Calculations on the (10-10) Ag1 Cu2 surface (P-3m1) (d_slab = 11.7 Å) with DFT-r2SCAN yield a density of states within about 0.2 eV of the Fermi energy of 0.279 states/eV per atom.

With PBE0@PBE, we obtain for the (010) surface of LaYO3 (P21/m) (3.8 Å film) an ionisation energy of 6.20 eV.

With DFT (LDA), we obtain for yttrium orthoaluminate (YAlO₃) (R-3c) a theoretical largest gap near E_F of 4.971 eV and a theoretical occupied-unoccupied gap of 4.971 eV.

Calculations on a neutral P vacancy (next to 3 Al and 1 Ga) in InGaAlP3 (P3m1) (24-atom cell, from the pure elements) with DFT-PBEsol (remark: doubtful) yield a defect formation enthalpy ΔH_f of 3.76 eV.

With DFT-PBE, we obtain for the (001) Pd1 Pt1 Te4 surface (P2₁/c) (d_slab = 13.3 Å) a workfunction of 4.04 eV.

Calculations on the point defect Al_Si (site 2 of 2) in Ge3 Si1 (P3m1) (1 out of 8) with DFT-PBEsol yield an a-axis lattice constant of 3.962 Å, a c-axis length of 13.11 Å, a mean dopant–neighbour distance over the 4 closest atoms of 2.448 Å and a volume change per atom of 0.527 %.

Calculations on Ga5 P4 Sb1 (Imm2) with DFT-PBE yield a theoretical electronic band gap of 0.47 eV.

With HSE06@PBE, we obtain for a 2D form of 3R-molybdenum(IV) sulfide (number of layers: 2) (remark: doubtful) an ionisation energy of 5.53 eV. As measured, MoS2 (2H monolayer, P63/mmc) has an ionisation energy of 6.02 eV (monolayer, UPS).

With DFT (LDA), we obtain for the (100) surface of LiFeAs (P4/nmm) (7.5 Å film) (remark: doubtful) a workfunction of 4.41 eV.

With DFT-PBEsol, we obtain for B substituting for C in Si2CGe (R3m) (1 in 7) a density of states within about 0.4 eV of the Fermi energy of 0.175 states/eV per atom.

With DFT-PBEsol, we obtain for Nb1 O8 P2 Ta1 (Immm) a volumetric mass density of 6.788 g/cm³, a mean nearest-neighbour (NN) spacing of 1.766 Å, an a-axis lattice constant of 5.352 Å, a unit-cell parameter b of 6.487 Å, a c-axis length of 6.536 Å and an average distance from Ta to its 6 nearest neighbors of 2.085 Å.

Calculations on the point defect V_Sb⁰ (site 2 of 3) in a sheet of Bi1 Sb3 Se1 Te5 (20-atom supercell) with DFT (LDA) (remark: doubtful) yield a workfunction of 5.30 eV.

With rev-vdW-DF2, we obtain for the point defect V_S⁰ (next to 3 Sn) in S4 Sn3 Te4 Ti1 (R3m) (24-atom supercell, elemental reference states) (remark: doubtful: it includes the strain energy of another functional's geometry) a defect formation enthalpy ΔH_f of 1.29 eV.

With optB88-vdW, we obtain for the point defect V_Sc⁰ in cubic scandium mononitride (scandium-rich, 54 atoms/cell) (remark: doubtful: it includes the strain energy of another functional's geometry) a defect formation enthalpy ΔH_f of 9.53 eV.

Calculations on the (110) thortveitite-type magnesium pyroarsenate surface (d_slab = 10.2 Å) with revTPSS (remark: doubtful: it includes the strain energy of another functional's geometry) yield a surface formation energy of 0.48 J/m².

Calculations on a 2D form of Hf1 S10 Sn4 (C2/m) (1 monolayer) with PBE+D3(BJ) (remark: doubtful: the k-mesh, or the interpolation on it, may be too coarse) yield an average electron effective mass of 0.76 m_0.

Calculations on the (010) B1 Co1 Ni1 surface (Ima2) (d_slab = 9.8 Å) with DFT-PBEsol yield a surface formation energy of 3.26 J/m².

With MACE-MPA-0 (machine-learned potential), we obtain for cubic BaPbO3 (Pm-3m) a bulk modulus K of 97 GPa.

With DFT-r2SCAN, we obtain for a neutral Ru vacancy in Ru2B3 (P63/mmc) (40-atom cell, B-rich) a defect formation enthalpy ΔH_f of 3.06 eV.

Calculations on a (110) film of Li2AgCd (about 9 Å thick, with Hg for the outermost Ag) with DFT-PBE yield a density of states within about 0.2 eV of the Fermi energy of 0.423 states/eV per atom.

Calculations on B2 iron rhodium with DFT-PBEsol yield an atomic volume of 13.0 Å³ per atom. In experiments on FeRh (Pm-3m), the volume is 13.41 Å³/atom (diffraction).

Calculations on a neutral Ir-on-Ge antisite (4-fold site) in LaIrGe3 (I4mm) (25-atom cell, from the pure elements) with PET-MAD-S 1.6 (machine-learned potential) yield a defect formation enthalpy ΔH_f of 1.05 eV.

With PBE+D3(BJ), we obtain for the point defect V_O⁰ (site 3 of 5) in Ge1 In2 O7 Si1 (Cm) (33-atom supercell, elemental reference states) (remark: doubtful: it includes the strain energy of another functional's geometry) a defect formation enthalpy ΔH_f of 3.50 eV.

With PET-OMAD-S (machine-learned potential), we obtain for the (100) C2 Mo1 Ta1 surface (Imm2) (d_slab = 8.8 Å) a surface formation energy of 3.18 J/m².